Calculated properties

* Ca2PI (R-3m, no. 166): DD-RSH-CAM with spin-orbit coupling computed band gap 2.8 eV
* Ba2BiI (R-3m, no. 166): r2SCAN+rVV10 computed band gap 1.1 eV
* vacancy-ordered double perovskite Cs2TiCl6: r2SCAN+rVV10 computed band gap 2.5 eV; vs observed: Cs2TiCl6 (Fm-3m): optical gap = 2.54 eV (film, optical absorption onset)
* K2HfBr6 (Fm-3m, no. 225): r2SCAN+rVV10 computed band gap 3.5 eV